DFT results

Crystal  Symmetry  Case  Method  Result  experiment
intermetallic Mo<sub>4</sub>Ir<sub>2</sub>PtAg  Pmm2  (001)-plane biaxial strain: +2.25%, cell clamped out of plane  r²SCAN  near-Fermi-level density of states (DOS, window half-width ≈ 0.2 eV) 0.577 states/eV per atom; elastic strain energy 30.78 meV/atom; average of the two in-plane principal stresses (tension taken as positive) 13.90 GPa  -
ordered Hf<sub>0.5</sub>Zr<sub>0.5</sub>Ni<sub>2</sub>  F-43m  -  r²SCAN  near-Fermi-level density of states (DOS, window half-width ≈ 0.2 eV) 0.740 states/eV per atom  -
intermetallic Fe<sub>8</sub>Zn  I4/mmm  -  GGA-PBEsol  near-Fermi-level density of states (DOS, window half-width ≈ 0.2 eV) 0.999 states/eV per atom; electron spin polarization in an energy window around E<sub>F</sub> 2.81 %; largest on-site spin moment 2.206 μ_B  -
intermetallic Y<sub>3</sub>Ni<sub>2</sub>AuAl<sub>3</sub>  P-62m  -  BLYP  near-Fermi-level density of states (DOS, window half-width ≈ 0.2 eV) 0.742 states/eV per atom  -
ScTe  P63/mmc  +1.5% biaxial strain in the (10-10) plane, other dimensions held  GGA-PBEsol  near-Fermi-level density of states (DOS, window half-width ≈ 0.2 eV) 0.573 states/eV per atom; elastic strain energy 4.814 meV/atom; average of the two in-plane principal stresses (tension taken as positive) 2.299 GPa  -
L12 AlCo<sub>3</sub>  -  (001) biaxial strain, ε = +3%  DFT-LDA  near-Fermi-level density of states (DOS, window half-width ≈ 0.2 eV) 1.710 states/eV per atom; avg. Fermi velocity v<sub>F</sub> 1.573 10⁵ m/s; electron spin polarization in an energy window around E<sub>F</sub> -63.16 %; largest on-site spin moment 1.360 μ_B; E<sub>MAE</sub> (easy axis > 0) 0.014 meV/atom; uniaxial magnetocrystalline anisotropy constant K<sub>u</sub> (positive for easy axis) 0.207 MJ/m³  -
intermetallic Pd<sub>2</sub>CuGa  P4/mmm  -  HISS  near-Fermi-level density of states (DOS, window half-width ≈ 0.2 eV) 0.145 states/eV per atom  -
Tl<sub>2</sub>PBi  I-42d  -  GGA-PBEsol  near-Fermi-level density of states (DOS, window half-width ≈ 0.2 eV) 0.126 states/eV per atom  -
HfReSe<sub>3</sub>Te  P3m1  -  vdW-DF2  near-Fermi-level density of states (DOS, window half-width ≈ 0.2 eV) 0.612 states/eV per atom; electron spin polarization in an energy window around E<sub>F</sub> 46.50 %; largest on-site spin moment 0.958 μ_B  -
MgV<sub>2</sub>B<sub>6</sub> (magnesium vanadium boride)  P6/mmm  -  SCAN  near-Fermi-level density of states (DOS, window half-width ≈ 0.2 eV) 0.248 states/eV per atom  -
Ta<sub>2</sub>Co<sub>2</sub>SiGe  Pm  -  MS1  near-Fermi-level density of states (DOS, window half-width ≈ 0.2 eV) 0.690 states/eV per atom  -
intermetallic MgZnGaAl<sub>2</sub>  I4mm  -  HSE  near-Fermi-level density of states (DOS, window half-width ≈ 0.2 eV) 0.202 states/eV per atom  -
TiTaSTe<sub>3</sub>  P3m1  at the lattice parameters of ZrTaSTe<sub>3</sub>  r2SCAN+D3(BJ)  near-Fermi-level density of states (DOS, window half-width ≈ 0.2 eV) 0.641 states/eV per atom  -
Mo<sub>4</sub>CuGeC<sub>2</sub>  P-6m2  at the lattice parameters of Mo<sub>4</sub>AuGeC<sub>2</sub>  r2SCAN+SOC  near-Fermi-level density of states (DOS, window half-width ≈ 0.2 eV) 0.577 states/eV per atom  -
Cd<sub>3</sub>SnTe<sub>4</sub> (cadmium tin telluride)  Pm-3m  under +0.75% shear between [110] and [001]  r²SCAN  near-Fermi-level density of states (DOS, window half-width ≈ 0.2 eV) 0.174 states/eV per atom; elastic strain energy 0.113 meV/atom; τ<sub>shear</sub> 0.158 GPa  -
intermetallic Cu<sub>7</sub>AgIn  Imm2  -  TM  near-Fermi-level density of states (DOS, window half-width ≈ 0.2 eV) 0.306 states/eV per atom  -
perovskite SrFeO<sub>3</sub>  -  (111) biaxial strain, ε = +2%  r2SCAN+rVV10  near-Fermi-level density of states (DOS, window half-width ≈ 0.2 eV) 0.149 states/eV per atom; electron spin polarization in an energy window around E<sub>F</sub> 34.01 %; largest on-site spin moment 3.426 μ_B  unstrained SrFeO3 (cubic perovskite, Pm-3m): ordered moment = 2.7 μB (for Fe, spiral order, near-stoichiometric oxygen)
intermetallic Ta<sub>4</sub>RhAl  I422  -  HSE12s  near-Fermi-level density of states (DOS, window half-width ≈ 0.2 eV) 0.798 states/eV per atom  -
Sr<sub>2</sub>Pd<sub>4</sub>As<sub>3</sub> (strontium palladium arsenide)  I-4m2  (001)-plane biaxial strain: +1%, cell clamped out of plane  GGA-PBEsol  near-Fermi-level density of states (DOS, window half-width ≈ 0.2 eV) 0.440 states/eV per atom; elastic strain energy 2.382 meV/atom; average of the two in-plane principal stresses (tension taken as positive) 1.972 GPa  -
CsCoCl3  P63/mmc  +1.5% biaxial strain in the (0001) plane  r²SCAN  near-Fermi-level density of states (DOS, window half-width ≈ 0.2 eV) 1.232 states/eV per atom; electron spin polarization in an energy window around E<sub>F</sub> -100 %; largest on-site spin moment 2.590 μ_B; average of the two in-plane principal stresses (tension taken as positive) 0.750 GPa  CsCoCl3 (P63/mmc): ordered moment = 3.11 μB (for Co, extrapolated to 0 K, by neutron diffraction, on a single crystal)
intermetallic Sc<sub>2</sub>RuCu  Fm-3m  -  HSE  near-Fermi-level density of states (DOS, window half-width ≈ 0.2 eV) 0.482 states/eV per atom; avg. Fermi velocity v<sub>F</sub> 6.339 10⁵ m/s; G<sub>H</sub> 50.36 GPa; Hill Young's modulus E<sub>H</sub> 132.9 GPa; elastic stiffness constant C<sub>11</sub> 180.8 GPa; elastic stiffness constant C<sub>12</sub> 93.17 GPa  -
NdScOS<sub>2</sub>  P4/nmm  -  PBEsol+SOC  near-Fermi-level density of states (DOS, window half-width ≈ 0.2 eV) 1.262 states/eV per atom; largest on-site spin moment 2.683 μ_B; largest magnitude of the atomic orbital moment μ<sub>L</sub> 2.289 μ_B  -
intermetallic SrMgAg<sub>2</sub>Au<sub>3</sub>  C2  at the lattice parameters of CaMgAg<sub>2</sub>Au<sub>3</sub>  r²SCAN  near-Fermi-level density of states (DOS, window half-width ≈ 0.2 eV) 0.315 states/eV per atom; G<sub>H</sub> 29.64 GPa; Hill Young's modulus E<sub>H</sub> 81.02 GPa; Hill-averaged Poisson ratio 0.367; polycrystalline P-wave velocity 3.551 km/s; aggregate shear-wave velocity V<sub>S</sub> 1.629 km/s  -
Sr<sub>2</sub>IrPtSi<sub>2</sub> (strontium iridium platinum silicide)  P-4m2  under +1.8% shear between [100] and [001]  r²SCAN  near-Fermi-level density of states (DOS, window half-width ≈ 0.2 eV) 0.298 states/eV per atom; elastic strain energy 0.548 meV/atom; τ<sub>shear</sub> 0.411 GPa  -